Calculated properties

Formula & Space group & Case & Functional & Result & experimental value \\
\hline
chalcopyrite silver gallium diselenide & I$\bar{4}$2d, tetragonal & temperature: 300, mass of: Ag, mass: 7.0 & Boltzmann equation in r2SCAN+rVV10, with Ag's mass set to 7 & mean fractional linewidth ⟨Γ/ω⟩ at T = 300 K from the phonon BTE (r2SCAN, one element assigned a different mass) 10.55 % & - \\
pyrophanite (manganese(II) titanate) & - & - & DFT-r2SCAN & average volume per atom 10.7 Å³ per atom & volume 10.89 Å³/atom (diffraction) \\
MgNi2Sn2 & Pmmn & - & Eliashberg theory (on r2SCAN's linear response, with PBEsol's spin-orbit correction) & linear specific heat coefficient γ$_{el}$ (r2SCAN, incl. any SOC correction) 5.45 mJ/(mol K²); anisotropic Eliashberg Tc with the r2SCAN functional (incl. SOC correction, if any) 0.0 K; EPC constant λ 0.27; isotropic Eliashberg T$_{c}$ 0.0 K; λ$_{ep}$⟨(ħω)²⟩ in r²SCAN, including any correction for spin–orbit coupling 73 meV²; logarithmic average phonon frequency ω$_{log}$ in r2SCAN, including any spin-orbit correction 13.6 meV & - \\
cubic molybdenum(VI) fluoride & - & - & DFT-HSE06 & calculated smallest direct gap 6.17 eV & - \\
Cu2ZnSnS4 & Pmn21 & - & DFT-HSE06 & E$_{form}$ -0.58 eV atom⁻¹ & Cu2ZnSnS4 (I-4): formation enthalpy -467.6 kJ/mol \\
NiAsO3 & P-31m & - & DFT-r2SCAN & largest site-resolved magnetic moment 1.64 Bohr magnetons; J$_{s}$ 0.00 T; energy gain of the FM state over the most stable alternative spin configuration -18 meV per magnetic atom & - \\
As1 Cu1 Ga2 Te2 & Cmc2$_{1}$, orthorhombic & - & r2SCAN+rVV10 & bulk modulus B$_{0}$ 58 GPa & - \\
Hf4Zr3N8 & C2/m & - & DFT-r2SCAN & phonon-limited resistivity at 300 K along the most conductive direction (r2SCAN) 18.71 micro-ohm cm & - \\
LiCaAlN2 & P21/c & - & DFT-r2SCAN & total magnetic moment per atom 0.00 Bohr magnetons per atom & - \\
B4 Nb1 V1 & P6/mmm, hexagonal & - & linear response in r2SCAN & electron-phonon mass enhancement parameter λ at the r2SCAN level 0.50 & - \\
Nb5 Sb4 & I4/m, tetragonal & - & phonons alone in r2SCAN, at 300 K & electronic mean free path ℓ at T = 300 K calculated with r²SCAN 5.1 nm & - \\
Gd3AlO & Pm-3m & - & DFT-HSE06 & calculated energy gap 0.00 eV & - \\
N4 Ta2 Y1 & Cmcm, orthorhombic & - & DFT-r2SCAN & calculated density 10.30 g/cm³; signed distance to the hull of all other phases (positive above) -85 meV/atom; crystal binding energy relative to isolated atoms 7.14 eV atom⁻¹; density of states at the Fermi energy 0.16 per eV per atom & - \\
(10$\bar{1}$2) N3 Y2 Zr1 surface & P$\bar{3}$m1, trigonal & - & DFT-PBEsol & surface energy 1.28 J m-2 & - \\
tribasic sodium phosphate & Pmn2$_{1}$, orthorhombic & - & r2SCAN, of the electrons alone, at long wavelengths & birefringence δ 0.004; n 1.473 & Na3PO4 (P-421c): refractive index 1.493 (at 589 nm, least principal value) \\
SmGaO3 & Pnma & - & DFT-r2SCAN & shear modulus G 91 GPa; elastic modulus 236 GPa & - \\